Within EAM (force field), CoFe$_8$Pd$_3$ (#10) is found to have a V/N of 12.6 A^3/atom.

Within HSE06+D3, C$_4$H$_{16}$B$_5$NO$_{11}$ (#1) (+0.75% biaxial strain in the (001) plane) is found to have an a-axis lattice constant of 8.963 Å, a unit-cell parameter b of 9.437 Å, a lattice parameter c of 9.634 Å, a volumetric mass density of 1.491 g/cm3, a ⟨d$_{NN}$⟩ of 1.150 Å and a minimum first-shell distance around B of 1.352 Å.

alpha-zinc pyrovanadate (#15) was studied in PBEsol+U, where its calculated minimum direct energy gap equals 2.844 eV.

CuZnAs (#186) (-3% biaxial strain in the (11-20) plane) was studied in HSE06 (remark: doubtful), where its calculated minimum direct energy gap equals 0.431 eV.

Co$_2$Ga$_2$Se$_5$ (#164) (at 3 GPa) was studied in rVV10, where its volume change equals -5.174 %.

Within r2SCAN+rVV10, FeCoB$_2$ (#74) (remark: doubtful: it includes the strain energy of another functional's geometry) is found to have an enthalpy of formation of -0.26 eV atom⁻¹.

Within PBEsol+DMFT, CrTi$_2$HfN$_4$ (#160) is found to have a largest persistent d-electron local moment in the paramagnet of 1.853 μ_B and a max. d-shell μ$_{inst}$ of 2.405 μ_B.

monoclinic C5H5ClIAs (P2_1/m) (at 3 GPa) was studied in r2SCAN+D3(BJ) (remark: doubtful), where its reciprocal of the direction-averaged inverse hole effective mass equals 2.295 m_0.

Ag3P (Pm-3m) was studied in revTPSS, where its V/N equals 26.8 A^3/atom.

Ni$_3$Cu (#25) was studied in PBEsol, where its net magnetization equals 0.35 μB/atom.

Within r2SCAN, CoNi$_2$Sn$_8$ (#2) is found to have a θ$_D$^el of 238.3 K.

TaS$_2$ (tantalum disulfide) (#42) (started as Cmm2) was studied in optB88-vdW, where its V/N equals 19.8 A^3/atom. In experiments on TaS2 (P63/mmc), the volume is 19.18 Å³/atom (diffraction).

Within MACE-MPA-0 (machine-learned potential), Fe5Ga (Cmmm) is found to have a V/N of 12.2 A^3/atom.

Within HSE06, rhombohedral aluminum carbide (remark: doubtful: it includes the strain energy of another functional's geometry) is found to have an enthalpy of formation of -0.20 eV atom⁻¹. As measured, Al4C3 (R-3m) has a formation enthalpy of -208.8 kJ/mol (298.15 K).

BaLuTe$_2$Br (#123) was studied in r2SCAN, where its B$_0$ equals 41 GPa.

Within GW (G0W0@r2SCAN), W$_2$MoSe$_3$STe$_2$ (#1) (P1 order with 38% unlike pairs) is found to have a calculated band gap of 1.37 eV.